Relaxed structures from a DFT study of interstitial Cr in Nb2O5 (C2/c)

They can include metastable forms and reference structures, such as a clean host or a free molecule. Learned potentials proposed many of the starting structures, and made any amorphous part.

A periodic cell (CrNb20O50, charge +4, atomic moments summing to 1.9 μB), relaxed in r2SCAN with forces of up to 0.22 eV/Å left:
71
Lattice="6.3972 -7.3394 0.0298 -7.8231 -2.4465 5.3619 -4.9713 -7.3394 -5.4214" pbc="T T T"
Nb -3.526 -11.007 -4.096
O -5.323 -6.871 -4.088
Nb -0.772 -13.533 -4.009
Nb -3.504 -6.384 -3.934
O -1.748 -15.05 -3.367
O -1.715 -10.143 -3.4
O 2.039 -11.863 -2.996
O -4.234 -9.463 -2.945
O -0.729 -12.505 -2.507
O -7.105 -10.085 -2.537
O -0.725 -7.608 -2.526
O -3.245 -11.857 -2.069
O -3.266 -6.934 -2.007
O 3.162 -9.401 -1.942
Nb -4.127 -13.43 -1.466
Nb -7.811 -8.576 -1.376
Nb -4.271 -8.559 -1.36
O -6.052 -7.808 -1.373
Nb -1.389 -6.024 -1.362
Nb -1.417 -10.948 -1.342
Nb 2.16 -10.934 -1.318
O 0.373 -10.24 -1.308
Nb 2.127 -6.105 -1.283
O 0.378 -5.306 -1.31
O -6.07 -12.848 -1.192
O -2.53 -14.352 -0.701
O -8.82 -11.899 -0.738
O -2.457 -9.406 -0.719
O 3.987 -6.933 -0.674
O -2.449 -4.513 -0.715
O -4.987 -5.2 -0.29
O -4.988 -10.085 -0.246
O 1.453 -7.616 -0.156
O 1.438 -2.734 -0.232
O -5.055 -14.898 -0.055
O -7.667 -14.27 0.244
O -1.597 -11.965 0.17
O -7.795 -9.558 0.166
O -1.411 -7.029 0.183
O -1.38 -2.127 0.218
Cr -6.108 -13.565 0.647
O -10.318 -10.207 0.618
O -4.199 -12.656 0.734
O -3.956 -7.704 0.678
O 2.526 -5.218 0.683
O -3.939 -2.833 0.657
Nb -5.047 -6.181 1.234
O -6.675 -11.9 1.348
Nb -8.495 -11.063 1.329
O -0.36 -9.376 1.312
Nb -2.086 -8.522 1.304
O -6.823 -6.895 1.277
Nb -8.591 -6.162 1.331
Nb -2.072 -3.651 1.296
Nb -4.857 -10.854 1.393
Nb 1.415 -8.669 1.357
O -0.33 -4.444 1.382
O -3.144 -10.133 1.986
O -9.604 -7.714 1.995
O -3.13 -5.265 1.956
O -5.657 -4.647 2.431
O -5.792 -9.507 2.492
O 0.667 -7.087 2.474
O -8.57 -5.152 2.844
O -2.108 -7.663 2.91
O -4.653 -7.005 3.361
O -4.654 -2.099 3.354
Nb -2.979 -6.014 3.766
O -1.038 -10.228 4.034
Nb -5.683 -3.656 3.962
Nb -2.816 -10.934 4.056

A periodic cell (CrNb20O50, charge +2, atomic moments summing to 1.8 μB), relaxed in r2SCAN with forces of up to 0.13 eV/Å left:
71
Lattice="6.3972 -7.3394 0.0298 -7.8231 -2.4465 5.3619 -4.9713 -7.3394 -5.4214" pbc="T T T"
Nb -3.541 -11.013 -4.094
Nb -0.717 -13.476 -4.03
O -5.313 -6.891 -4.043
Nb -3.506 -6.306 -4.003
O -1.742 -15.026 -3.394
O -1.715 -10.131 -3.405
O 2.069 -11.848 -3.003
O -4.241 -9.477 -2.931
O -0.716 -12.501 -2.488
O -7.104 -10.076 -2.535
O -0.721 -7.596 -2.531
O -3.218 -11.841 -2.065
O 3.152 -9.396 -1.956
O -3.25 -6.928 -2.03
Nb -4.123 -13.428 -1.458
Nb -7.812 -8.554 -1.398
Nb -4.254 -8.513 -1.382
O -6.043 -7.801 -1.372
Nb -1.392 -6.034 -1.367
O -5.983 -12.767 -1.262
Nb -1.42 -10.939 -1.348
Nb 2.164 -10.943 -1.329
O 0.377 -10.237 -1.319
Nb 2.154 -6.04 -1.306
O 0.371 -5.305 -1.325
O -8.854 -11.846 -0.754
O -2.465 -14.318 -0.701
O -2.449 -9.39 -0.73
O 3.966 -6.946 -0.679
O -2.451 -4.516 -0.727
O -4.981 -5.197 -0.289
O -4.968 -10.057 -0.241
O 1.434 -7.607 -0.183
O 1.433 -2.721 -0.221
O -5.017 -14.955 -0.144
O -7.737 -14.343 0.226
O -1.567 -11.934 0.184
O -7.814 -9.512 0.159
O -1.417 -7.027 0.172
O -1.409 -2.156 0.215
Cr -6.041 -13.48 0.603
O -10.333 -10.19 0.625
O -3.939 -2.826 0.649
O -4.156 -12.634 0.727
O -3.949 -7.7 0.662
O 2.488 -5.223 0.693
O -6.712 -11.81 1.325
Nb -8.523 -11.045 1.311
O -0.35 -9.338 1.323
Nb 1.448 -8.621 1.326
Nb -2.089 -8.541 1.314
O -6.794 -6.869 1.308
Nb -8.558 -6.154 1.326
Nb -4.992 -6.159 1.261
Nb -2.117 -3.715 1.34
Nb -4.88 -10.846 1.387
O -0.342 -4.445 1.367
O -3.2 -5.249 1.932
O -3.144 -10.121 1.991
O -9.588 -7.7 1.972
O -5.706 -4.611 2.417
O -5.766 -9.478 2.484
O 0.685 -7.073 2.463
O -8.569 -5.149 2.846
O -2.119 -7.601 2.866
O -4.692 -6.981 3.342
O -4.661 -2.082 3.358
Nb -2.918 -6.019 3.923
O -1.061 -10.229 4.05
Nb -5.688 -3.637 3.952
Nb -2.839 -10.958 4.079

A periodic cell (CrNb20O50), relaxed in r2SCAN with forces of up to 0.21 eV/Å left:
71
Lattice="6.3972 -7.3394 0.0298 -7.8231 -2.4465 5.3619 -4.9713 -7.3394 -5.4214" pbc="T T T"
Nb -3.539 -11.039 -4.079
O -5.334 -6.909 -4.058
Nb -0.726 -13.499 -4.029
Nb -3.586 -6.125 -4.025
O -1.738 -15.045 -3.396
O -1.765 -10.139 -3.381
O 2.097 -11.853 -2.952
O -4.274 -9.514 -2.914
O -7.096 -10.071 -2.566
O -0.705 -12.528 -2.477
O -0.697 -7.599 -2.504
O -3.219 -11.855 -2.043
O 3.146 -9.401 -1.973
O -3.247 -6.984 -2.032
Nb -4.154 -13.456 -1.398
Nb -1.449 -10.976 -1.351
Nb -7.792 -8.559 -1.401
Nb -4.249 -8.552 -1.364
O -6.029 -7.804 -1.365
Nb 2.141 -6.066 -1.357
O -5.985 -12.632 -1.31
Nb 2.128 -10.905 -1.281
O 0.346 -10.23 -1.339
Nb -1.431 -6.09 -1.339
O 0.348 -5.343 -1.322
O -8.859 -11.882 -0.763
O -2.424 -14.335 -0.724
O -2.442 -9.416 -0.701
O 3.969 -6.945 -0.667
O -2.462 -4.532 -0.723
O -5.045 -15.006 -0.328
O -4.955 -10.115 -0.228
O 1.446 -7.624 -0.187
O -4.979 -5.191 -0.241
O 1.418 -2.726 -0.195
O -1.521 -11.958 0.196
O -7.802 -9.511 0.152
O -1.441 -7.064 0.197
O -1.437 -2.169 0.172
O -7.687 -14.342 0.304
Cr -5.916 -13.422 0.575
O -10.36 -10.153 0.616
O -4.023 -12.757 0.721
O -3.948 -7.714 0.685
O 2.494 -5.234 0.7
O -3.962 -2.827 0.659
O -6.887 -11.897 1.247
Nb -5.021 -11.063 1.339
Nb -8.629 -10.999 1.306
O -0.37 -9.343 1.332
O -6.738 -6.899 1.327
Nb -8.517 -6.183 1.347
Nb -4.954 -6.152 1.316
Nb -2.126 -3.727 1.32
Nb -2.157 -8.617 1.369
Nb 1.404 -8.588 1.357
O -0.354 -4.454 1.354
O -3.174 -10.159 1.997
O -9.574 -7.713 1.957
O -3.157 -5.258 1.986
O 0.687 -7.059 2.449
O -5.748 -9.526 2.491
O -5.687 -4.616 2.465
O -2.118 -7.61 2.902
O -8.539 -5.178 2.864
O -4.648 -6.987 3.381
O -4.653 -2.088 3.356
Nb -2.85 -10.945 4.038
O -1.07 -10.239 4.025
Nb -2.82 -6.057 4.039
Nb -5.678 -3.625 4.004

A periodic cell (CrNb20O50, charge +6), relaxed in r2SCAN with forces of up to 0.24 eV/Å left:
71
Lattice="6.3972 -7.3394 0.0298 -7.8231 -2.4465 5.3619 -4.9713 -7.3394 -5.4214" pbc="T T T"
Nb -3.673 -11.082 -4.232
O -5.361 -6.929 -4.16
Nb -0.682 -13.373 -4.128
Nb -3.655 -6.111 -4
O -1.684 -10.13 -3.497
O -1.714 -15.018 -3.416
O -4.218 -9.551 -3.028
O 2.025 -11.949 -2.883
O -7.154 -10.036 -2.565
O -0.685 -12.557 -2.486
O -0.702 -7.629 -2.5
O -3.22 -11.891 -2.062
O 3.153 -9.39 -2.051
O -3.242 -6.996 -2.049
Nb -1.539 -10.863 -1.752
Nb -4.23 -8.587 -1.48
O -6.031 -12.652 -1.374
Nb 2.252 -10.909 -1.399
Nb -7.742 -8.446 -1.403
O -5.979 -7.776 -1.387
Nb -4.266 -13.425 -1.341
Nb 2.102 -6.155 -1.348
Nb -1.424 -6.121 -1.34
O 0.332 -5.365 -1.341
O 0.304 -10.406 -1.105
O -2.4 -14.259 -0.726
O -8.856 -11.824 -0.745
O -2.421 -9.469 -0.733
O 3.937 -6.956 -0.715
O -2.586 -4.574 -0.704
O -4.97 -10.1 -0.32
O 1.377 -2.762 -0.337
O -4.936 -14.926 -0.165
O 1.404 -7.666 -0.243
O -5.148 -5.069 -0.031
O -7.818 -14.34 0.133
O -7.793 -9.437 0.166
O -1.411 -7.127 0.196
O -1.623 -2.181 0.156
O -1.258 -11.754 0.341
O -3.852 -12.556 0.627
O -3.928 -7.8 0.614
O -10.375 -10.13 0.657
O 2.427 -5.261 0.683
O -4.227 -2.882 0.709
Cr 0.234 -11.187 0.788
Nb -4.92 -10.985 1.258
Nb -8.386 -10.941 1.262
O -0.261 -9.508 1.293
Nb -2.103 -8.611 1.339
O -6.758 -6.841 1.28
O -0.464 -4.47 1.264
Nb -2.218 -3.707 1.346
O -6.698 -11.786 1.374
Nb 1.557 -8.386 1.426
Nb -8.642 -6.245 1.35
Nb -4.918 -6.468 1.46
O -3.144 -10.147 1.969
O -9.593 -7.723 2.028
O -3.303 -5.245 2.01
O -5.88 -4.417 2.28
O -5.665 -9.44 2.396
O 0.575 -7.086 2.509
O -2.193 -7.599 2.836
O -8.566 -5.169 2.825
O -4.735 -6.922 3.365
O -4.679 -2.066 3.372
Nb -2.848 -10.952 4.031
O -1.044 -10.236 3.985
Nb -2.833 -5.995 4.005
Nb -5.647 -3.443 4.284

A periodic cell (CrNb20O50, charge +1, atomic moments summing to 0.9 μB), relaxed in r2SCAN with forces of up to 0.19 eV/Å left:
71
Lattice="6.3972 -7.3394 0.0298 -7.8231 -2.4465 5.3619 -4.9713 -7.3394 -5.4214" pbc="T T T"
Nb -3.535 -11.011 -4.092
Nb -0.718 -13.473 -4.037
O -5.316 -6.882 -4.036
Nb -3.51 -6.285 -4.001
O -1.732 -15.024 -3.392
O -1.738 -10.122 -3.396
O 2.092 -11.842 -3.005
O -4.255 -9.479 -2.929
O -7.098 -10.069 -2.551
O -0.71 -12.493 -2.494
O -0.714 -7.597 -2.52
O -3.216 -11.84 -2.057
O 3.145 -9.4 -1.972
O -3.249 -6.942 -2.027
Nb -4.119 -13.431 -1.434
Nb -1.424 -10.943 -1.351
Nb -7.8 -8.553 -1.405
Nb -4.253 -8.526 -1.375
O -6.037 -7.795 -1.37
O -5.985 -12.734 -1.272
Nb 2.16 -10.942 -1.314
O 0.375 -10.239 -1.312
Nb -1.396 -6.051 -1.35
Nb 2.151 -6.036 -1.322
O 0.356 -5.305 -1.324
O -8.861 -11.846 -0.759
O -2.44 -14.329 -0.722
O -2.446 -9.391 -0.722
O 3.971 -6.933 -0.667
O -2.454 -4.514 -0.726
O -4.974 -10.069 -0.259
O -4.976 -5.198 -0.285
O -5.014 -14.972 -0.166
O 1.439 -7.596 -0.18
O 1.427 -2.716 -0.218
O -7.716 -14.329 0.23
O -1.551 -11.937 0.183
O -7.811 -9.515 0.156
O -1.425 -7.036 0.181
O -1.424 -2.152 0.188
Cr -5.994 -13.444 0.601
O -10.349 -10.187 0.623
O -3.944 -2.821 0.644
O -4.092 -12.69 0.698
O -3.952 -7.704 0.669
O 2.501 -5.207 0.706
Nb -8.543 -11.028 1.307
O -0.349 -9.332 1.325
Nb -2.119 -8.58 1.339
Nb 1.433 -8.606 1.333
O -6.785 -6.872 1.295
Nb -8.563 -6.153 1.333
Nb -4.99 -6.163 1.271
Nb -2.118 -3.71 1.323
O -6.788 -11.863 1.353
Nb -4.942 -10.902 1.359
O -0.343 -4.437 1.363
O -3.193 -5.24 1.937
O -3.145 -10.116 2.006
O -9.584 -7.708 1.962
O -5.712 -4.605 2.415
O -5.737 -9.457 2.495
O 0.689 -7.079 2.472
O -2.121 -7.593 2.877
O -8.556 -5.16 2.858
O -4.69 -6.953 3.338
O -4.655 -2.086 3.357
Nb -2.9 -6.027 3.937
O -1.066 -10.228 4.04
Nb -5.687 -3.635 3.953
Nb -2.85 -10.942 4.051

A periodic cell (CrNb20O50, charge +3, atomic moments summing to 2.7 μB), relaxed in r2SCAN with forces of up to 0.31 eV/Å left:
71
Lattice="6.3972 -7.3394 0.0298 -7.8231 -2.4465 5.3619 -4.9713 -7.3394 -5.4214" pbc="T T T"
Nb -3.539 -11.012 -4.095
O -5.328 -6.883 -4.053
Nb -0.745 -13.516 -4.027
Nb -3.507 -6.331 -4.002
O -1.746 -15.04 -3.383
O -1.728 -10.144 -3.399
O 2.078 -11.866 -2.983
O -4.25 -9.481 -2.935
O -0.725 -12.501 -2.509
O -7.107 -10.084 -2.538
O -0.72 -7.604 -2.532
O -3.243 -11.867 -2.062
O -3.252 -6.942 -2.025
O 3.15 -9.403 -1.946
Nb -4.128 -13.45 -1.47
Nb -7.803 -8.571 -1.392
Nb -4.257 -8.528 -1.379
O -6.047 -7.803 -1.368
Nb -1.403 -6.043 -1.365
Nb -1.422 -10.956 -1.35
Nb 2.161 -10.939 -1.309
O 0.37 -10.251 -1.311
Nb 2.122 -6.083 -1.278
O 0.368 -5.309 -1.314
O -6.046 -12.821 -1.2
O -8.837 -11.875 -0.758
O -2.503 -14.339 -0.71
O -2.457 -9.41 -0.729
O 3.975 -6.948 -0.669
O -2.453 -4.526 -0.712
O -4.978 -5.205 -0.276
O -4.98 -10.069 -0.24
O 1.445 -7.626 -0.174
O 1.432 -2.736 -0.227
O -5.026 -14.961 -0.128
O -7.715 -14.3 0.218
O -1.584 -11.96 0.175
O -7.813 -9.536 0.158
O -1.414 -7.047 0.168
O -1.405 -2.163 0.216
O -10.333 -10.209 0.618
Cr -6.009 -13.491 0.676
O -4.177 -12.652 0.736
O -3.948 -7.709 0.671
O 2.498 -5.227 0.689
O -3.942 -2.838 0.658
Nb -8.522 -11.058 1.32
O -0.353 -9.369 1.314
Nb 1.426 -8.657 1.346
Nb -2.097 -8.553 1.307
O -6.792 -6.882 1.303
Nb -8.561 -6.168 1.331
Nb -4.998 -6.169 1.264
Nb -2.105 -3.719 1.332
O -6.713 -11.837 1.357
Nb -4.886 -10.846 1.39
O -0.339 -4.457 1.386
O -3.149 -10.136 1.992
O -9.591 -7.713 1.975
O -3.155 -5.269 1.982
O -5.683 -4.633 2.43
O -5.772 -9.476 2.491
O 0.669 -7.078 2.451
O -8.572 -5.16 2.845
O -2.11 -7.625 2.867
O -4.662 -2.088 3.348
O -4.658 -6.999 3.37
Nb -2.958 -6.08 3.924
O -1.055 -10.24 4.044
Nb -5.686 -3.646 3.958
Nb -2.832 -10.962 4.076

A periodic cell (CrNb20O50, charge +5, atomic moments summing to 0.9 μB), relaxed in r2SCAN with forces of up to 0.28 eV/Å left:
71
Lattice="6.3972 -7.3394 0.0298 -7.8231 -2.4465 5.3619 -4.9713 -7.3394 -5.4214" pbc="T T T"
Nb -3.509 -11.007 -4.099
O -5.327 -6.857 -4.086
Nb -0.8 -13.586 -3.99
Nb -3.492 -6.427 -3.928
O -1.716 -10.155 -3.396
O -1.756 -15.073 -3.339
O 2.048 -11.803 -3.058
O -4.231 -9.459 -2.961
O -0.727 -12.514 -2.514
O -7.102 -10.093 -2.536
O -0.742 -7.609 -2.524
O -3.245 -11.868 -2.065
O -3.284 -6.925 -2.002
O 3.166 -9.398 -1.947
Nb -4.132 -13.427 -1.442
Nb -7.812 -8.593 -1.358
Nb -4.275 -8.571 -1.367
O -6.058 -7.82 -1.372
Nb -1.387 -6.016 -1.362
Nb -1.43 -10.963 -1.342
O 0.374 -10.249 -1.331
Nb 2.141 -6.089 -1.285
O 0.383 -5.309 -1.31
Nb 2.166 -10.863 -1.222
O -6.068 -12.857 -1.135
O -2.547 -14.371 -0.692
O -8.799 -11.914 -0.738
O -2.461 -9.415 -0.72
O 4.008 -6.915 -0.674
O -2.443 -4.501 -0.716
O -4.995 -10.089 -0.251
O -4.999 -5.213 -0.33
O 1.444 -2.753 -0.247
O 1.471 -7.603 -0.136
O -5.08 -14.903 -0.03
O -1.611 -11.976 0.173
O -7.792 -9.576 0.182
O -1.415 -7.026 0.183
O -1.371 -2.091 0.209
O -7.637 -14.206 0.306
O -10.316 -10.231 0.604
O -3.952 -2.825 0.646
Cr -6.145 -13.615 0.704
O -4.219 -12.661 0.722
O -3.96 -7.706 0.677
O 2.551 -5.219 0.684
Nb -5.079 -6.188 1.199
Nb -8.487 -11.076 1.34
O -0.377 -9.383 1.29
Nb -2.102 -8.507 1.297
O -6.841 -6.913 1.261
Nb -8.605 -6.166 1.335
Nb -2.017 -3.599 1.269
O -6.671 -11.915 1.373
Nb -4.87 -10.853 1.389
Nb 1.369 -8.642 1.381
O -0.317 -4.449 1.39
O -3.108 -5.247 1.911
O -3.149 -10.131 1.987
O -9.629 -7.715 1.997
O -5.635 -4.662 2.411
O -5.787 -9.503 2.499
O 0.643 -7.094 2.493
O -8.57 -5.149 2.842
O -2.1 -7.664 2.923
O -4.652 -2.115 3.348
O -4.63 -6.991 3.356
Nb -2.959 -5.963 3.661
Nb -2.788 -10.899 4.023
O -1.014 -10.226 4.026
Nb -5.663 -3.683 3.955

A periodic cell (CrNb48O120, charge +4, atomic moments summing to 1.8 μB), relaxed in r2SCAN:
169
Lattice="-12.7944 0 -0.0595 -3.5454 7.3394 -10.813 -3.5454 -7.3394 -10.813" pbc="T T T"
O -17.44 -0.384 -21.017
O -7.442 0.475 -20.309
Nb -18.423 0.977 -20.175
O -10.235 -0.371 -19.616
O -12.751 0.288 -19.165
O -15.663 -0.257 -18.81
O -11.743 -2.084 -18.258
O -18.189 0.405 -18.276
Nb -16.272 1.334 -17.652
Nb -9.935 -1.212 -17.56
O -8.157 -0.458 -17.579
Nb -12.716 1.259 -17.626
O -14.516 2.025 -17.622
Nb -6.403 -1.238 -17.539
O -17.365 -2.075 -16.97
O -17.35 2.818 -16.992
O -10.961 0.351 -16.94
O -13.504 -0.275 -16.49
O -7.07 2.162 -16.45
O -7.131 -2.754 -16.437
O -16.297 0.315 -16.1
O -9.924 2.72 -16.062
O -9.926 -2.169 -16.014
O -12.466 -2.798 -15.567
O -12.439 2.074 -15.574
O -6.063 -0.367 -15.539
Nb -17 -1.154 -14.99
Nb -13.468 3.617 -14.951
O -8.925 -4.472 -14.899
Nb -10.721 -3.693 -14.875
Nb -7.189 -3.746 -14.898
O -15.266 -1.992 -14.894
Nb -13.492 -1.224 -14.943
O -8.857 0.456 -14.88
Nb -10.643 1.182 -14.891
Nb -7.079 1.197 -14.899
O -15.254 2.891 -14.928
Nb -17.033 3.619 -14.9
O -11.666 4.53 -14.255
O -5.238 -2.808 -14.235
O -11.677 -0.374 -14.232
O -5.27 2.073 -14.215
O -14.26 -4.623 -13.796
O -14.189 0.311 -13.785
O -14.2 5.173 -13.811
O -7.773 -2.19 -13.722
O -7.782 2.732 -13.734
O -17.039 -0.289 -13.392
O -10.64 2.168 -13.359
O -17.042 4.609 -13.375
O -17.035 -5.213 -13.343
O -10.684 -2.736 -13.325
O -13.209 -2.071 -12.895
O -13.159 2.837 -12.886
O -6.78 -4.537 -12.837
O -6.766 0.352 -12.832
O -6.763 5.263 -12.827
Nb -5.091 -3.556 -12.447
Nb -14.078 -3.654 -12.3
Nb -14.179 1.311 -12.256
Nb -14.198 6.123 -12.268
Nb -11.363 -6.131 -12.222
Nb -7.83 -6.133 -12.151
O -9.596 -5.355 -12.174
Nb -7.797 -1.167 -12.195
Nb -11.374 -1.143 -12.207
O -9.586 -0.462 -12.172
Nb -4.961 1.264 -12.162
O -15.98 1.997 -12.239
Nb -11.341 3.744 -12.235
Nb -7.773 3.707 -12.194
O -9.562 4.447 -12.196
Nb -4.96 6.165 -12.156
O -16.01 -3.042 -12.028
O -12.386 0.392 -11.569
O -12.378 5.268 -11.556
O -12.466 -4.547 -11.545
O -5.975 -2.108 -11.53
O -5.982 2.798 -11.508
O -14.899 -0.254 -11.093
O -14.904 4.604 -11.08
O -8.511 -2.719 -11.036
O -8.501 2.159 -11.032
O -8.491 7.047 -11.005
O -14.996 -5.083 -10.885
O -11.376 -7.067 -10.663
O -11.532 -2.164 -10.677
O -11.341 2.761 -10.671
O -4.909 0.246 -10.636
O -4.966 5.185 -10.62
O -4.811 -4.47 -10.538
O -7.427 -5.218 -10.156
Cr -16.049 -3.743 -10.183
O -13.878 2.091 -10.181
O -14.146 -2.849 -10.104
O -7.45 -0.377 -10.145
O -7.478 4.522 -10.133
Nb -5.737 -6.184 -9.46
O -10.321 -4.402 -9.498
Nb -12.095 -3.701 -9.497
Nb -8.511 -3.683 -9.494
O -3.828 -2.079 -9.456
Nb -5.697 -1.227 -9.467
Nb -14.813 -1.034 -9.469
O -10.278 0.454 -9.505
Nb -8.491 1.199 -9.488
Nb -12.017 1.268 -9.536
O -3.884 2.908 -9.459
Nb -14.895 3.633 -9.537
Nb -5.664 3.629 -9.462
O -10.28 5.319 -9.477
Nb -12.05 6.042 -9.502
Nb -8.499 6.032 -9.462
O -13.078 -0.337 -8.864
O -13.1 4.534 -8.857
O -13.134 -5.251 -8.83
O -6.682 -2.797 -8.836
O -6.693 2.078 -8.818
O -2.928 -4.517 -8.4
O -9.211 -2.156 -8.362
O -2.925 0.303 -8.29
O -9.226 2.725 -8.34
O -2.814 5.202 -8.309
O -12.11 -2.711 -7.975
O -12.066 2.176 -7.963
O -5.67 -5.168 -7.949
O -5.658 -0.281 -7.931
O -5.674 4.604 -7.918
O -8.179 -4.522 -7.465
O -14.599 2.808 -7.47
O -14.6 -2.059 -7.426
O -8.18 0.359 -7.449
Nb -6.39 -3.63 -6.776
O -4.589 -2.892 -6.765
Nb -12.783 -1.176 -6.759
Nb -9.217 -1.184 -6.809
O -10.993 -0.457 -6.801
Nb -6.417 1.281 -6.762
Nb -12.8 3.706 -6.787
Nb -9.238 3.702 -6.796
O -11.018 4.438 -6.797
Nb -2.814 -3.578 -6.715
Nb -2.843 1.305 -6.72
O -4.615 2.006 -6.745
O -13.822 0.368 -6.15
O -7.402 -2.084 -6.125
O -7.431 2.813 -6.12
O -9.921 -2.743 -5.675
O -3.542 -0.271 -5.589
O -9.942 2.159 -5.643
O -12.768 -2.164 -5.24
O -6.392 0.28 -5.238
O -12.807 2.729 -5.249
O -8.908 -0.379 -4.77
O -2.51 -2.817 -4.732
O -2.536 2.093 -4.699
O -5.31 -1.997 -4.066
Nb -7.082 -1.28 -4.103
Nb -3.523 -1.258 -4.061
O -11.729 0.433 -4.118
Nb -9.931 1.136 -4.131
Nb -13.496 1.17 -4.099
O -1.737 -0.363 -3.395
O -8.178 2.09 -3.418
O -4.266 0.28 -2.899
O -7.11 -0.282 -2.55
O -9.646 0.362 -2.068
O -12.424 -0.459 -1.417
O -2.414 0.412 -0.694

A periodic cell (CrNb48O120, charge +2, atomic moments summing to 1.8 μB), relaxed in r2SCAN:
169
Lattice="-12.7944 0 -0.0595 -3.5454 7.3394 -10.813 -3.5454 -7.3394 -10.813" pbc="T T T"
O -17.424 -0.405 -21.011
O -7.427 0.437 -20.254
O -10.247 -0.352 -19.631
O -12.769 0.292 -19.157
O -15.644 -0.273 -18.801
O -11.738 -2.08 -18.251
O -18.17 0.393 -18.282
Nb -9.939 -1.187 -17.579
O -8.154 -0.452 -17.572
Nb -16.304 1.28 -17.615
Nb -12.743 1.266 -17.621
O -14.537 2.004 -17.61
Nb -6.392 -1.218 -17.547
O -17.363 -2.079 -16.968
O -17.358 2.808 -16.984
O -10.963 0.365 -16.937
O -13.495 -0.278 -16.47
O -7.117 -2.741 -16.431
O -7.077 2.162 -16.445
O -16.33 0.272 -16.089
O -9.941 -2.16 -16.037
O -9.932 2.732 -16.045
O -12.466 -2.802 -15.564
O -12.447 2.077 -15.567
O -6.066 -0.361 -15.535
O -8.898 -4.441 -14.889
Nb -10.682 -3.695 -14.877
Nb -7.124 -3.72 -14.878
O -15.267 -2.004 -14.88
Nb -17.036 -1.249 -14.925
Nb -13.49 -1.243 -14.929
O -8.863 0.459 -14.882
Nb -10.649 1.177 -14.891
Nb -7.077 1.188 -14.896
O -15.26 2.892 -14.928
Nb -17.044 3.623 -14.907
Nb -13.476 3.618 -14.944
O -5.308 -2.798 -14.254
O -11.667 4.527 -14.254
O -11.679 -0.369 -14.232
O -5.277 2.078 -14.215
O -14.245 -4.632 -13.802
O -14.195 0.302 -13.774
O -14.199 5.173 -13.801
O -7.815 -2.164 -13.724
O -7.789 2.736 -13.736
O -17.047 -5.169 -13.386
O -17.052 -0.285 -13.376
O -10.645 2.165 -13.357
O -17.041 4.61 -13.381
O -10.665 -2.727 -13.332
O -13.182 -2.078 -12.893
O -13.164 2.833 -12.885
O -6.812 -4.536 -12.848
O -6.78 0.367 -12.835
O -6.762 5.26 -12.836
Nb -14.078 -3.672 -12.29
Nb -5.042 -3.576 -12.283
Nb -14.191 6.132 -12.261
Nb -11.356 -6.118 -12.214
Nb -7.803 -6.088 -12.183
O -9.592 -5.356 -12.18
Nb -11.38 -1.16 -12.197
Nb -7.804 -1.167 -12.196
O -9.6 -0.455 -12.161
Nb -14.182 1.304 -12.25
Nb -4.964 1.263 -12.166
O -15.98 1.998 -12.232
Nb -11.341 3.736 -12.232
Nb -7.773 3.71 -12.196
O -9.566 4.449 -12.202
Nb -4.964 6.17 -12.161
O -15.927 -2.991 -12.069
O -12.394 0.389 -11.563
O -12.374 5.261 -11.559
O -12.411 -4.543 -11.535
O -6.009 -2.071 -11.528
O -5.988 2.806 -11.516
O -14.907 -0.255 -11.081
O -14.903 4.605 -11.081
O -14.954 -5.168 -10.952
O -8.527 -2.715 -11.029
O -8.51 2.169 -11.031
O -8.501 7.056 -11.023
O -11.367 -7.074 -10.663
O -11.518 -2.165 -10.661
O -11.345 2.753 -10.671
O -4.939 0.273 -10.626
O -4.959 5.182 -10.629
O -4.882 -4.558 -10.545
Cr -15.978 -3.697 -10.208
O -13.882 2.092 -10.179
O -7.46 -5.231 -10.15
O -14.105 -2.854 -10.096
O -7.476 -0.359 -10.133
O -7.472 4.53 -10.143
Nb -5.672 -6.137 -9.47
O -10.314 -4.409 -9.481
Nb -12.09 -3.719 -9.482
Nb -8.501 -3.7 -9.499
O -3.876 -2.019 -9.46
Nb -5.712 -1.225 -9.463
Nb -14.843 -1.058 -9.466
O -10.286 0.459 -9.498
Nb -8.5 1.207 -9.486
Nb -12.033 1.251 -9.532
O -3.886 2.912 -9.464
Nb -14.897 3.638 -9.535
Nb -5.671 3.635 -9.468
O -10.26 5.331 -9.471
Nb -12.025 6.037 -9.5
Nb -8.465 6.077 -9.484
Nb -14.859 -6.335 -9.423
O -13.09 -0.342 -8.861
O -13.091 4.527 -8.86
O -13.123 -5.263 -8.834
O -6.695 -2.796 -8.829
O -6.697 2.087 -8.817
O -2.895 -4.517 -8.401
O -9.217 -2.155 -8.351
O -2.907 0.317 -8.292
O -9.225 2.733 -8.332
O -2.811 5.193 -8.304
O -12.111 -2.716 -7.963
O -12.068 2.176 -7.968
O -5.677 -5.174 -7.919
O -5.667 -0.274 -7.923
O -5.671 4.618 -7.931
O -8.189 -4.519 -7.45
O -14.599 2.813 -7.472
O -14.611 -2.06 -7.43
O -8.187 0.367 -7.444
Nb -6.392 -3.634 -6.77
O -4.592 -2.902 -6.769
Nb -12.786 -1.178 -6.768
Nb -9.217 -1.184 -6.809
O -10.999 -0.457 -6.799
Nb -6.416 1.28 -6.762
O -4.617 2.01 -6.752
Nb -12.796 3.716 -6.797
Nb -9.228 3.721 -6.793
O -11.012 4.446 -6.794
Nb -2.812 -3.6 -6.729
Nb -2.842 1.313 -6.718
O -13.821 0.367 -6.161
O -7.406 -2.079 -6.127
O -7.426 2.817 -6.118
O -9.927 -2.74 -5.667
O -3.543 -0.273 -5.601
O -9.936 2.16 -5.649
O -12.797 2.726 -5.268
O -12.773 -2.163 -5.244
O -6.39 0.286 -5.235
O -8.904 -0.378 -4.763
O -2.51 -2.814 -4.73
O -2.529 2.085 -4.717
O -5.312 -1.998 -4.083
Nb -7.089 -1.278 -4.1
Nb -3.529 -1.254 -4.065
O -11.72 0.442 -4.116
Nb -13.495 1.179 -4.104
Nb -9.926 1.151 -4.131
O -1.731 -0.36 -3.399
O -8.158 2.092 -3.421
O -4.262 0.273 -2.911
O -7.102 -0.285 -2.553
O -9.635 0.359 -2.064
O -12.421 -0.46 -1.415
O -2.425 0.391 -0.701
